{"compound": "W-Ag compound WAg3", "space_group": "I4/mmm", "method": "EAM (force field)", "remark": "doubtful: it relaxed to a cell whose proportions differ from the given one's by over 8%", "volume per atom [Å3/atom]": 17.2}
{"compound": "Sn3SiO8", "space_group": "P2/m", "method": "rigid-ion Morse (force field)", "volume per atom [Å3/atom]": 11.0}
{"compound": "BaSrTi2O6", "space_group": "I4mm", "system": "+1% biaxial strain in the (100) plane", "method": "rigid-ion Morse (force field)", "volume per atom [Å3/atom]": 12.6}
{"compound": "PbSi3C2Ge2", "space_group": "Cmm2", "system": "-3% axial strain in the [001] direction", "method": "SevenNet-l3i5 (machine-learned potential)", "remark": "doubtful: it relaxed to a cell whose proportions differ from the given one's by over 8%", "volume per atom [Å3/atom]": 17.6}
{"compound": "PbMg5S3Se3", "space_group": "Cm", "system": "P = 4 GPa", "method": "r²SCAN", "volume per atom [Å3/atom]": 24.3}
{"compound": "GeSiC2", "space_group": "P3m1", "system": "(0001) in-plane biaxial strain of +1%", "method": "GGA-PBE", "volume per atom [Å3/atom]": 11.5}
{"compound": "Sr2NbPbO6 (strontium niobium lead oxide)", "space_group": "P4/mmm", "method": "DFT-LDA", "volume per atom [Å3/atom]": 14.3}
{"compound": "In3Na5O4 (indium sodium oxide)", "space_group": "Cm", "method": "MACE-MPA-0 (machine-learned potential)", "volume per atom [Å3/atom]": 21.9}
{"compound": "AlB3P4", "space_group": "Pmm2", "method": "GFN1-xTB (tight binding)", "volume per atom [Å3/atom]": 18.5}
{"compound": "Ba2ZrTiO6 (barium zirconium titanium oxide)", "space_group": "Fm-3m", "system": "+3% axial strain in the [001] direction", "method": "rigid-ion Morse (force field)", "volume per atom [Å3/atom]": 13.9}
{"compound": "Al2PSb", "space_group": "R3m", "system": "P = 8 GPa", "method": "GGA-PBEsol", "volume per atom [Å3/atom]": 22.2}
{"compound": "Cd2ZrTiO4S2", "space_group": "I4mm", "method": "GGA-PBE", "volume per atom [Å3/atom]": 16.6}
{"compound": "Ir2Co3Si10 (iridium cobalt silicide)", "space_group": "R-3m", "method": "PET-OMat-S (machine-learned potential)", "volume per atom [Å3/atom]": 14.0}
{"compound": "HfRhGe (hafnium rhodium germanide)", "space_group": "P-62m", "system": "(0001) in-plane biaxial strain of +1.5%", "method": "GGA-PBEsol", "volume per atom [Å3/atom]": 16.2}
{"compound": "RuIrSi4", "space_group": "R-3m", "method": "GGA-PBE", "volume per atom [Å3/atom]": 15.5}
{"compound": "LiGaS2 (lithium gallium sulfide)", "space_group": "R-3m", "method": "GGA-PBE", "volume per atom [Å3/atom]": 16.9, "measured": "LiGaS2 (Pna21): volume = 19.90 Å³/atom (diffraction)"}
{"compound": "In3As2Sb", "space_group": "Pm", "method": "GGA-PBE", "volume per atom [Å3/atom]": 31.8}
{"compound": "Ca2SSe", "space_group": "P-6m2", "method": "GGA-PBEsol", "volume per atom [Å3/atom]": 29.1}
{"compound": "blue gold (AuIn2)", "method": "GGA-PBEsol", "volume per atom [Å3/atom]": 23.2, "measured": "volume = 22.91 Å³/atom (diffraction)"}
{"compound": "orthorhombic CaTiO3", "system": "(001) in-plane biaxial strain of -1%", "method": "SevenNet-l3i5 (machine-learned potential)", "volume per atom [Å3/atom]": 11.3, "measured": "unstrained CaTiO3 (Pnma): volume = 11.18 Å³/atom (diffraction)"}
{"compound": "cubic CsHgCl3", "space_group": "Pm-3m", "system": "-1.5% axial strain in the [110] direction", "method": "PBEsol+D3", "volume per atom [Å3/atom]": 29.3, "measured": "unstrained CsHgCl3 (Pm-3m): volume = 32.20 Å³/atom (diffraction)"}
{"compound": "HfZr2TiO8 (hafnium zirconium titanium oxide)", "space_group": "Cm", "system": "-1.2% axial strain in the [100] direction", "method": "r²SCAN", "volume per atom [Å3/atom]": 13.5}
{"compound": "Ti2GeSi3", "space_group": "P2/c", "system": "(001) in-plane biaxial strain of -1%", "method": "PET-OMat-S (machine-learned potential)", "volume per atom [Å3/atom]": 14.4}
{"compound": "tetragonal BaTiO3", "system": "-0.5% axial strain in the [001] direction", "method": "vdW-DF-cx", "volume per atom [Å3/atom]": 12.8, "measured": "unstrained BaTiO3 (P4mm): volume = 12.86 Å³/atom (diffraction)"}
{"compound": "fluorite-type NiSi2", "method": "GGA-PBE", "volume per atom [Å3/atom]": 13.4, "measured": "volume = 13.17 Å³/atom (diffraction)"}
{"compound": "La-Co-Al compound LaCoAl4", "space_group": "Pmma", "system": "-0.8% axial strain in the [001] direction", "method": "CHGNet 0.3.0 (machine-learned potential)", "volume per atom [Å3/atom]": 18.3, "measured": "unstrained LaCoAl4 (Pmma): volume = 18.40 Å³/atom (diffraction)"}
{"compound": "In2GaN3 (indium gallium nitride)", "space_group": "P3m1", "method": "GGA-PBE", "volume per atom [Å3/atom]": 14.7}
{"compound": "SiC", "space_group": "Cm", "method": "MEAM (force field)", "volume per atom [Å3/atom]": 10.7, "measured": "SiC (27-layer polytype, R3m): volume = 10.34 Å³/atom (diffraction)"}
{"compound": "Ga2InSb3", "space_group": "P3m1", "method": "r²SCAN", "volume per atom [Å3/atom]": 31.0}
{"compound": "Cr4CN3", "space_group": "Cmmm", "method": "DFT-LDA", "volume per atom [Å3/atom]": 8.1}
{"compound": "cubic PbTiO3", "system": "input space group Pmmm, No. 47", "method": "GGA-PBE", "volume per atom [Å3/atom]": 12.5, "measured": "PbTiO3 (P4mm): volume = 12.66 Å³/atom (90 K, diffraction)"}
{"compound": "Li2BaSrCl6 (lithium barium strontium chloride)", "space_group": "P4/mmm", "method": "PET-MAD-S 1.6 (machine-learned potential)", "volume per atom [Å3/atom]": 22.3}